When Bi2InGaO6 (P-6m2) is calculated with r2SCAN, the computed electronic band gap is 1.64 eV. When Cu₃In₂GaSe₆ (No. 115) ((001) plane strained biaxially by +0.5%) is calculated with PBEsol, the cell length a is 4.063 angstrom, the c is 16.96 angstrom, the volumetric mass density is 5.714 g/cm³, the mean nearest-neighbor separation is 2.435 angstrom, the smallest first-neighbour distance of selenium is 2.388 angstrom and the maximum first-shell Se–neighbour separation r_max is 2.612 angstrom. When TlAlSb₂ (No. 115) is calculated with MACE-MPA-0+D3(BJ) (machine-learned potential), the lowest optical phonon frequency at Γ (imaginary shown as negative) is 43.67 cm⁻¹. We ran PBEsol on ordered HgS₀.₅Se₀.₂₅Te₀.₂₅ (No. 47) and found that its formation enthalpy is -0.03 eV atom⁻¹. We ran r2SCAN on YbSnWO₆ (No. 99) (external pressure of 3 GPa) and found that its average volume per atom is 13.2 Å³ per atom. We ran r2SCAN on LaBiAl₂O₆ (No. 155) ((0001) plane strained biaxially by +1.5%) and found that its computed electronic band gap is 3.01 eV. When anti-CdCl2-type dicesium oxide ((0001) plane strained biaxially by -3.6%) is calculated with PBEsol, the average volume per atom is 32.3 Å³ per atom. Measurements on unstrained Cs2O (R-3m) find a volume of 33.10 Å³/atom (diffraction). When a free-standing 2D crystal of AgSbBr₄ is calculated with r2SCAN, the average in-plane Young's modulus of the sheet is 12.43 N/m.